Pb2SnHf3O9 in P-3m1, no. 164 by SevenNet-0 (machine-learned potential) → lowest q = 0 optical phonon frequency ν_opt (minus sign if imaginary) -161.4 cm^-1
GdNi5 in P6/mmm, no. 191, uniaxial [11-20] strain of +1.5% by GGA-PBEsol → total magnetic moment per atom 1.37 μ_B/atom [experiment: unstrained GdNi5 (P6/mmm): saturation moment per atom = 1.087 μB (polycrystal, 2 K, SQUID magnetometry up to 7 T)]
ZrTaS3Te in P3m1, no. 156 by PBE+D3(BJ) → volumetric mass density 6.459 g cm⁻³, mean distance to the closest neighbouring atom 2.570 Å, lattice parameter a 3.418 Å, c-axis length 12.60 Å, ⟨d_NN⟩ (Ta site, 6-fold coordination) 2.495 Å
ordered K0.5Li0.5TaO3 in R3, no. 146, at 6 GPa by GGA-PBE → cell volume per atom 11.9 Å³/atom
VH2 in I4/mmm, no. 139, at the lattice parameters of CrH2 by GGA-PBE → mean distance to the closest neighbouring atom 1.794 Å, ⟨d_NN⟩ (V site, 8-fold coordination) 1.794 Å
In2AlP2Sb in Imm2, no. 44 by PBEsol0 → computed smallest direct gap 1.508 eV
Sb2SeTe2, two-dimensional crystal, under an in-plane biaxial strain of +1.5% by GGA-PBEsol (remark: doubtful) → electron affinity (EA) 4.38 eV
SrPbZr2O6 in Pmm2, no. 25 by GGA-PBE (remark: doubtful: it includes the strain energy of another functional's geometry) → formation enthalpy -2.95 eV per atom